Computed values

With LDA, we obtain for Ga3InSe2S2 (P3m1, no. 156) (+3.6% biaxial strain in the (10-10) plane) a harmonic mean of the directional hole effective masses of 0.254 mₑ.
With PBEsol, we obtain for BaGa2Al2 (Imm2) a D(E) averaged from about 0.2 eV below to about 0.2 eV above EF of 0.250 states/eV per atom.
Calculations on RuWO4 (Cmmm, no. 65) (-2.4% biaxial strain in the (001) plane) with PBEsol yield a D(E) averaged from about 0.2 eV below to about 0.2 eV above EF of 0.616 states/eV per atom.
With CHGNet 0.3.0 (machine-learned potential), we obtain for ZnCd5O6 (P-3m1, no. 164) (+1.5% biaxial strain in the (0001) plane) a volume of 13.2 Å3/atom.
With LDA, we obtain for GeSn2N4 (P21/m, no. 11) a calculated E_gap of 0.71 eV.
With PBE, we obtain for an atomically thin sheet of FeBr2 (+4% biaxial strain in its plane) an electron work function of 5.28 eV.
With PBEsol, we obtain for Zr3HfSe8 (P-43m, no. 215) a volume of 23.1 Å3/atom.
With PBE, we obtain for HfN (P-6m2, no. 187) a D(E) averaged from about 0.2 eV below to about 0.2 eV above EF of 0.759 states/eV per atom and a mean magnitude of the group velocity on the Fermi surface of 3.440 10⁵ m/s.
With PBE, we obtain for Fe4MnB2Si (I4/mcm, no. 140) a ΔHf of -0.37 eV per atom.
Calculations on AgCu5Sn2 (Pm) (+0.8% uniaxial strain along [001]) with revPBE yield a calculated E_gap of 0.00 eV.
With vdW-DF, we obtain for TaV2MoCN3 (P3m1) a density of states at the Fermi level of 0.299 states/eV per atom.
With PBE, we obtain for FeBiO3 (R3m, no. 160) a volume of 13.3 Å3/atom. In the lab, FeBiO3 (R3c) shows a volume of 12.47 Å³/atom (295 K, diffraction).
Calculations on LaPd3N2I2 (Cc) with r²SCAN yield a volume of 23.7 Å3/atom.
Calculations on TaLiN2 (R-3m, no. 166) with MACE-MPA-0+D3(BJ) (machine-learned potential) yield a volume of 12.5 Å3/atom.
With SevenNet-0 (machine-learned potential), we obtain for VHfN2 (P-6m2, no. 187) an isotropic shear modulus μ (Hill approximation) of 84.64 GPa, an isotropic Young's modulus in the Voigt–Reuss–Hill (VRH) scheme of 228.6 GPa, an elastic stiffness coefficient c11 of 358.7 GPa, an elastic stiffness coefficient c12 of 179.2 GPa, an elastic stiffness coefficient c13 of 179.1 GPa and an elastic stiffness coefficient c33 of 530.4 GPa.
Calculations on beta-Si3N4 (P63/m, no. 176) with r²SCAN yield an electron effective mass of 0.49 mₑ. In experiments on Si3N4 (amorphous), the electron mass is 0.5 m_e (film, approximate value).
Calculations on Nb2ZnCdO7 (C2, no. 5) with PBE yield a ΔHf of -2.12 eV per atom.
Calculations on Zr3Ge3N8 (R3, no. 146) with PBE (remark: doubtful: it includes the strain energy of another functional's geometry) yield a ΔHf of -0.61 eV per atom.
With PBEsol, we obtain for Au3LiO2 (R-3m, no. 166) a B0 of 94 GPa.
Calculations on CsBiO3 (Pm-3m) (-0.8% uniaxial strain along [001]) with PBEsol yield a mass density of 7.957 g/cc, an average nearest-neighbor distance of 2.342 Å, a shortest bond length from Bi to its first coordination sphere of 2.153 Å, a first-shell Bi bond distance (max.) of 2.173 Å and a mean lateral strain ε_lat of 0.123 %.
With PBEsol, we obtain for AlInSb2 (P-4m2, no. 115) a volume of 31.8 Å3/atom.
With LDA, we obtain for BiScO3 (R32, no. 155) (remark: doubtful: it includes the strain energy of another functional's geometry) a ΔHf of -2.62 eV per atom.
With MACE-MPA-0 (machine-learned potential), we obtain for Sn2GeSi (P-4m2, no. 115) (+0.5% biaxial strain in the (001) plane) a min. optical phonon freq. at Γ (imag. as negative) of 66.40 1/cm.
Calculations on Ruddlesden-Popper Fe2Sr3O6 (+1.2% biaxial strain in the (110) plane) with PBE yield a unit cell dimension a of 3.908 Å, a c-axis length of 20.46 Å, a mass density of 5.003 g/cc, an average nearest-neighbor distance of 2.125 Å, a shortest bond length from O to its first coordination sphere of 1.943 Å and a first-shell O bond distance (max.) of 1.978 Å.
Calculations on WTiO5 (Pmn21, no. 31) with MACE-MPA-0 (machine-learned potential) (remark: without LO-TO splitting) yield a highest Γ-point phonon frequency of 880 1/cm.
Calculations on CrNbTa2N4 (P3m1, no. 156) with PBE (remark: doubtful) yield a volume of 12.5 Å3/atom.
Calculations on an atomically thin sheet of Sn2CdO3 (on the lattice of MgSn2O3) with LDA yield a calculated E_gap of 1.09 eV.
With r2SCAN+D3(BJ), we obtain for TaTlCa2O6 (P4/mmm, no. 123) (remark: doubtful: the gap is so narrow that the bands may be inverted) an electron effective mass of 0.48 mₑ.
With PBE, we obtain for Ru2CoSi6 (Immm, no. 71) (on the lattice of CoNi2Si6) a D(E) averaged from about 0.2 eV below to about 0.2 eV above EF of 0.323 states/eV per atom.
Calculations on PtSeTe (P3m1) (-1% uniaxial strain along [1-100]) with PBE+D3(BJ) yield a volume of 21.7 Å3/atom.
With PBE, we obtain for Ti (Fm-3m) an elastic stiffness coefficient c44 of 59.59 GPa, a Hill-averaged Poisson ratio of 0.346, a vL (polycrystal) of 5.907 km s⁻¹, an isotropic aggregate VS of 2.866 km s⁻¹ and a Debye temperature ΘD from the average sound velocity of 370.8 K. Measurements on Ti (phase not stated) find a longitudinal speed of sound of 6070 m/s (polycrystal, 293 K, isotropic, unbounded solid) and a transverse speed of sound of 3125 m/s, or 3.125 km/s (polycrystal, 293 K, isotropic, unbounded solid). Measurements on Ti (α hcp, P63/mmc) find a Poisson's ratio of 0.32. Measurements on Ti (α, A3, P63/mmc) find a Debye temperature of 415 K.
With PBEsol, we obtain for Hf2SrBaO6 (P4/mmm, no. 123) an electron effective mass of 0.46 mₑ.